DFT results

Zr6MoWN12 (Cm, No. 8), uniaxial strain ε = +1% along [010] | r²SCAN | elastic strain energy: 1.201 meV atom⁻¹ | axial stress under uniaxial loading (tensile positive): 3.312 GPa
Ba2CaSe3 (P-3m1, No. 164) | OFR2 | average electron effective mass: 0.41 m_e
Kr (Im-3m) | SCAN+rVV10 | mean atomic volume: 43.0 Å^3/atom
Ba4Pt2AuZn (P-6m2, No. 187), (11-20) biaxial strain, ε = +1.6% | r2SCAN+SOC | calculated band gap Eg: 0.00 eV
IrCu3Al6 (P3m1) | GGA-PBEsol | mean atomic volume: 14.9 Å^3/atom
La4SeS3O4 (Cm), at 4 GPa | GGA-PBEsol | average electron effective mass: 0.51 m_e
CaAgTeBr (R-3m), on the lattice of CaAgTeI | HSE06+D3 | calculated direct gap Eg,dir: 2.601 eV | directionally averaged hole effective mass (harmonic mean): 0.551 m_e
stannite-type Cu2ZnSnSe4 | GGA-PBEsol | formation energy per atom: -0.37 eV atom⁻¹ [observed: Cu2ZnSnSe4 (I-4): formation enthalpy -391.91 kJ/mol, or -0.50773 eV/atom (298 K, calorimetry from elements)]
LuGa3 (I4/mmm, No. 139) | PBEsol+SOC | calculated band gap Eg: 0.00 eV [observed: LuGa3 (Pm-3m): band gap 0 eV (a metal, no gap)]
PuRuB4 (Cmmm, No. 65), uniaxial strain ε = +3% along [010] | PBEsol+SOC (remark: not the ground state) | total magnetic moment per atom: 0.65 μ_B/atom
Ba2RuZnO6 (I4/mmm), on the lattice of Sr2RuZnO6 | SevenNet-0 (machine-learned potential) | B0: 173 GPa
CrBO4 (I-4, No. 82) | r2SCAN-L | maximum local spin moment: 0.970 μ_B | median ħω of optical transitions: 4.162 eV
Na2AuCoO4 (Pm, No. 6), at 8 GPa | GGA-PBEsol | mean atomic volume: 11.9 Å^3/atom
CuSn2 (Fm-3m, No. 225) | vdW-DF-C09 | Hill-averaged shear modulus GH: 8.62 GPa | VRH-averaged elastic modulus E: 24.83 GPa | C11: 110.0 GPa | C12: 49.24 GPa | C44: 2.33 GPa | Poisson's ratio (Hill): 0.441
MgZnSSe (R3m), +2% biaxial strain in the (10-10) plane | GGA-PBEsol (remark: without LO-TO splitting) | top zone-centre optical mode: 337 cm-1
AgGaS2 (R-3m, No. 166) | r²SCAN | mean atomic volume: 20.4 Å^3/atom [observed: AgGaS2 (I-42d): volume 21.30 Å³/atom (diffraction)]
FeSi-type CoSi | WC | calculated band gap Eg: 0.00 eV
In3Te4 (R-3m, No. 166), uniaxial strain ε = -0.8% along [1-100] | rVV10 | density of electronic states g(E) within roughly 0.2 eV on either side of the Fermi level: 0.263 states/eV per atom | elastic strain energy: 0.327 meV atom⁻¹ | axial stress under uniaxial loading (tensile positive): -0.402 GPa
Ta6InBi (Pm-3, No. 200) | GGA-PBEsol | mean atomic volume: 18.6 Å^3/atom
ZrO2 (Pca21) | SevenNet-0 (machine-learned potential) | mean atomic volume: 11.8 Å^3/atom [observed: volume 11.28 Å³/atom (diffraction)]
MnAu2Ag6 (P-1, No. 2), uniaxial strain ε = -1% along [100] | GGA-PBEsol | cell length a: 3.957 Å | b: 6.377 Å | c lattice constant: 6.498 Å | density ρ: 12.30 g/cm3 | nearest-neighbor distance averaged over all atoms: 2.802 Å | shortest Au nearest-neighbour distance: 2.773 Å
CuAsSe (Pbcn, No. 60) | GGA-PBEsol | formation energy per atom: -0.10 eV atom⁻¹
B7P2AsSb4 (R3m, No. 160) | HSE | calculated direct gap Eg,dir: 1.451 eV
Mg3CdZn3O7 (R3m, No. 160), (0001)-plane biaxial strain: +2.4%, cell clamped out of plane | MACE-MPA-0 (machine-learned potential) | elastic strain energy: 11.00 meV atom⁻¹ | mean in-plane stress σ∥ (positive = tensile): 5.355 GPa
TiRh4Zn2Ge (P4/mmm, No. 123) | HSE | formation energy per atom: -0.88 eV atom⁻¹
MoPtGa (Cmmm, No. 65), +2% strain along the [100] axis, no transverse cell relaxation | HSE (remark: doubtful: it relaxed to a cell whose proportions differ from the given one's by over 8%) | calculated band gap Eg: 0.00 eV
Sr2Ta2O7 (C2/m) | SCAN+rVV10 | average electron effective mass: 0.55 m_e
vacancy-ordered double perovskite Rb2SeBr6 (Fm-3m), at 4 GPa | mTASK | calculated direct gap Eg,dir: 2.658 eV
Sr2PtPdPb4 (Amm2, No. 38) | GGA-PBEsol | mean atomic volume: 26.0 Å^3/atom
HfZrVTe6 (Cm) | BEEF-vdW | total magnetic moment per atom: 0.19 μ_B/atom
C14H12F12I2N2 (P-1, No. 2) | HISS (remark: doubtful) | average electron effective mass: 4.55 m_e
Ti4ZnSiC2 (P-6m2, No. 187) | HISS | density of electronic states g(E) within roughly 0.2 eV on either side of the Fermi level: 0.299 states/eV per atom